compound & space group & system & method & remark & result & experiment \\
\hline
In2AlP3 & P3m1 & +1% biaxial strain in the (11-20) plane & HSE06@PBE & - & theoretical band gap 1.60 eV & - \\
Ga$_3$AlP$_2$As$_2$ & P3m1, #156 & - & PBEsol & - & lattice constant a 3.917 Å; lattice constant c 12.91 Å; density 4.338 g/cm³; mean distance to the nearest neighbour 2.385 Å & - \\
rhombohedral LaAlO3 & R-3c & +2% biaxial strain in the (0001) plane, other dimensions held & PBEsol & - & mean distance to the nearest neighbour 2.042 Å; shortest distance from Al to its first shell of neighbours 1.929 Å; longest distance from Al to its first shell of neighbours 1.929 Å & - \\
MoTaS4 & - & sheet & LDA & - & work function 6.21 eV & - \\
ZnCdIn$_4$Se$_8$ & C2, #5 & -0.5% uniaxial deformation along [001] & r²SCAN & - & hole mass (harmonic mean over directions) 0.338 m_e; energy relative to the unstrained cell 0.129 meV/atom; uniaxial stress, positive in tension -0.247 GPa & - \\
RuSi$_2$ & Fm$\bar{3}$m, #225 & - & PBE & - & formation energy -0.23 eV/atom & RuSi2 (phase not stated): formation enthalpy = -16 kcal/mol (298 K) \\
Pt & Fm-3m & - & PBEsol & - & density of states within about 0.2 eV of the Fermi level 1.776 states/eV per atom; mean Fermi velocity 4.315 10⁵ m/s; shear modulus (Hill average) 66.72 GPa; Young's modulus (Hill average) 185.8 GPa; elastic constant C44 78.46 GPa; transverse speed of sound in a polycrystal 1.760 km/s & shear modulus = 62 GPa, Young's modulus = 165 GPa (298 K), C44 = 73.4 GPa (single crystal, 300 K, inelastic X-ray scattering), transverse speed of sound = 1730 m/s, or 1.73 km/s (293 K) \\
BrF3 & Cmc21 & +3% uniaxial strain along [001] & PBEsol+D3 & - & hole mass (harmonic mean over directions) 1.839 m_e & - \\
SnSi5C6 & P3m1 & +1.5% biaxial strain in the (10-10) plane, other dimensions held & GFN1-xTB (tight binding) & - & energy relative to the unstrained cell 7.782 meV/atom; mean in-plane stress, positive in tension 6.925 GPa & - \\
TaV$_2$MoO$_6$ & R3, #146 & - & MS2 & doubtful: it includes the strain energy of another functional's geometry & formation energy -2.32 eV/atom & - \\
monoclinic strontium dicarbide & - & - & PBE & - & theoretical band gap 2.29 eV & - \\
Sn$_3$S$_5$Se & P3m1, #156 & under biaxial strain of -2.25% in the (0001) plane, other dimensions fixed & r2SCAN+D3(BJ) & - & electron effective mass 0.35 m_e & - \\